Computed values

crystal; symmetry; case; functional; remark; volume [Å³/atom]; measured
In6Se7; P21/m; +1.6% uniaxial strain along [010]; PET-OMat-S (machine-learned potential); -; 27; unstrained In6Se7 (P21): volume 25.55 Å³/atom (diffraction)
Sc2GeSiO7; Cm; -; MACE-MPA-0 (machine-learned potential); -; 12; -
Zr3Sn3N8; R3; -; PET-OMAD-S (machine-learned potential); -; 15; -
Mo3WSe8; Imm2; -; PET-OMat-S+D3(BJ) (machine-learned potential); -; 20; -
B20 RuGe; P213; -; LAK; -; 15; -
MnFe2CuGe2; P3m1; -; MACE-MPA-0 (machine-learned potential); -; 13; -
Hg-1223 (HgBa2Ca2Cu3O8); -; +1% biaxial strain in the (001) plane; PET-OMAD-S (machine-learned potential); -; 15; -
BN; Fmm2; -; LDA; -; 9; BN (F-43m): volume 5.91 Å³/atom (diffraction)
Ge3Si2C; Imm2; +1.5% uniaxial strain along [001]; SevenNet-0 (machine-learned potential); -; 18; -
ScTi3N4; Pm-3m; -; PBE; -; 10; -
In6P3As2Sb; P-4m2; at 2 GPa; GFN1-xTB (tight binding); -; 27; -
SrAl2HfO6; Imm2; -; PBE; -; 11; -
fcc Fe; Fm-3m; -; LAK; "not the ground state; doubtful"; 13; volume 11.89 Å³/atom (diffraction)
ZrMo3N4; Cmmm; -; PET-OMat-S (machine-learned potential); -; 11; -
Mo4SSe7; P3m1; -; PET-OMat-S+D3(BJ) (machine-learned potential); -; 19; -
InAlP2; P3m1; -; PBE; -; 23; -
Ga2AlN3; P3m1; -; PET-OMAD-S (machine-learned potential); -; 11; -
W3Re; Immm; -; PET-OMat-S (machine-learned potential); -; 16; -
MoWSe4; P-3m1; +1.2% uniaxial strain along [11-20]; MACE-MPA-0+D3(BJ) (machine-learned potential); -; 21; -
rhombohedral KNbO3; R3m; -; LDA; -; 12; KNbO3 (P4mm): volume 12.98 Å³/atom (diffraction)
CoIrSi2; P21; -; MACE-MPA-0 (machine-learned potential); -; 12; -
beta-WB; Cmcm; -; LDA; -; 10; WB (I41/amd): volume 10.27 Å³/atom (diffraction)
Al3Ga3N4Sb2; Amm2; -; PBE+D3(BJ); -; 16; -
thortveitite (Sc2Si2O7); -; +2% biaxial strain in the (001) plane; rigid-ion Morse (force field); -; 12; unstrained Sc2Si2O7 (C2/m): volume 11.47 Å³/atom (diffraction)
WMo3S8; Pmm2; +3% biaxial strain in the (010) plane; MACE-MPA-0+D3(BJ) (machine-learned potential); -; 19; -
LiMgIn2; F-43m; at 3 GPa; PBEsol; -; 20; -
Tl3SbCl6; Fm-3m; at 6 GPa; AM05; -; 29; -
RhSi; P21/c; -; PET-OMAD-S (machine-learned potential); -; 13; volume 13.04 Å³/atom (diffraction)
W2GeSi3; Amm2; -; MACE-MPA-0 (machine-learned potential); -; 14; -
HfTe2; P-3m1; -4.5% uniaxial strain along [1-100]; optB88-vdW; -; 31; -
BaHfGeCl; R3m; -; PET-MAD-S 1.6 (machine-learned potential); -; 27; -
KCa4AsO3; P-6m2; -; PBE; -; 25; -